DFT results

B3LYP predicts that Be3CdS2Te2 in R3m, no. 160 has a calculated energy gap of 2.62 eV.
PBE+D3(BJ) gives ReSSe in P63mc (at 3 GPa) a D(E) averaged from about 0.2 eV below to about 0.2 eV above EF of 0.693 states/eV per atom.
PBE+D3(BJ) predicts that the tungsten hafnium sulfide WHfS4 in R3m, no. 160 (on the lattice of WMoS4) has a D(E) averaged from about 0.2 eV below to about 0.2 eV above EF of 0.165 states/eV per atom.
GGA-PBEsol gives Al3Ti2N3O4 in I-4m2, no. 119 (at 8 GPa) a lattice parameter a of 3.714 angstrom, a c of 17.85 angstrom, a calculated density of 3.812 g/cm3, an average nearest-neighbor distance ⟨dNN⟩ of 1.892 angstrom and a mean first-shell distance at the Al site of 2.539 angstrom.
GGA-PBEsol gives Ga2Si2O7 in C2/c, no. 15 a mean bond length between the Ga site and its 5 nearest neighbours of 1.922 angstrom.
PET-OMat-S (machine-learned potential) gives In7P5As2 in Imm2, no. 44 (Imm2 order with 29% unlike pairs) an atomic volume of 27.3 Å³/atom.
GGA-PBEsol gives Cd3Zn3S5Se in Cm (-0.5% biaxial strain in the (001) plane) a me* of 0.13 mₑ.
HSE06@PBE predicts that Mg4Ta2S9 in P-3c1 has a calculated energy gap of 2.09 eV.
r²SCAN+D3(BJ) gives the tungsten niobium rhenium sulfide WNb2ReS8 in Pmm2, no. 25 a formation enthalpy of -1.10 eV atom⁻¹.
HSE06@PBE gives Cd4SSeTe2 in P3m1, no. 156 (+1.5% biaxial strain in the (0001) plane) a calculated energy gap of 0.88 eV.
GGA-PBE predicts that MnZnSn2O6 in R3 has a calculated density of 6.177 g/cm3, an average nearest-neighbor distance ⟨dNN⟩ of 2.070 angstrom, a lattice parameter a of 5.406 angstrom, a c of 14.46 angstrom and a mean bond length between the Sn site and its 6 nearest neighbours of 2.114 angstrom.
SevenNet-0 (machine-learned potential) predicts that CoRhAl in Pmmm has a modulus of rigidity (Hill average) of 34.47 GPa, a Hill-averaged Young's modulus of 95.36 GPa, a Poisson's ratio from the Hill-averaged bulk and shear moduli of 0.383, a polycrystalline longitudinal sound velocity of 5.298 km s⁻¹, a S-wave velocity of the polycrystalline material of 2.307 km s⁻¹ and an elastic-constant Debye temperature TD of 307.0 K.
MACE-MPA-0 (machine-learned potential) predicts that an atomically thin sheet of Ga6Te3Se2S (+3% biaxial strain in its plane) has an elastic strain energy of 10.80 meV atom⁻¹ and a mean in-plane 2D stress (positive = tensile) of 1.412 N/m.
GGA-PBEsol gives the tungsten molybdenum oxide W3MoO12 in P4, no. 75 a calculated energy gap of 0.66 eV.
SCAN gives the lead tantalum oxide Pb4Ta2O9 in P-3m1, no. 164 a calculated energy gap of 2.62 eV.
In experiments on In2O3 (cubic bixbyite, Ia-3), the highest zone-centre phonon is 636.2 cm⁻¹ (single crystal, 10 K, Raman spectroscopy). r2SCAN meta-GGA predicts that the indium oxide In2O3 in Pbcn, no. 60 (remark: without LO-TO splitting) has a highest phonon wavenumber at q = 0 (without LO–TO splitting) of 619 1/cm.
GGA-PBEsol gives the zirconium niobium palladium silicide ZrNbPd2Si4 in Pm, no. 6 an atomic volume of 15.5 Å³/atom.
vdW-DF gives CoNi2Cu2 in R3m a total magnetic moment per atom of 0.44 μB per atom.
GGA-PBE predicts that PdIn in Pm-3m (-3% uniaxial strain along [110]) has a D(E) averaged from about 0.2 eV below to about 0.2 eV above EF of 0.384 states/eV per atom, an average vF of 9.578 10⁵ m/s, an elastic strain energy of 4.233 meV atom⁻¹ and a uniaxial stress (tension positive) of -2.205 GPa.
r2SCAN meta-GGA predicts that intermetallic CuAl7 in C2/m, no. 12 (-1.2% biaxial strain in the (001) plane) has a lattice parameter a of 9.535 angstrom, a lattice constant b of 5.520 angstrom, a c of 4.836 angstrom, a calculated density of 3.487 g/cm3, an average nearest-neighbor distance ⟨dNN⟩ of 2.738 angstrom and a shortest center-to-vertex distance in the Al coordination polyhedron of 2.730 angstrom.
TPSS predicts that intermetallic Sr2CdAlBi4 in I-4m2, no. 119 (-4.5% biaxial strain in the (001) plane) has a D(E) averaged from about 0.2 eV below to about 0.2 eV above EF of 0.366 states/eV per atom.
GGA-PBEsol predicts that the hafnium zirconium oxide HfZr3O8 in P4/mmm, no. 123 has a formation enthalpy of -3.55 eV atom⁻¹.
DFT-LDA predicts that intermetallic SrGa2 in P6/mmm, no. 191 has a K0 of 51 GPa.
When MgF2 (P42/mnm) is measured, the band gap is 12.4 eV (reflectance). PBE0 predicts that PdF2-type MgF2 has a calculated energy gap of 9.77 eV.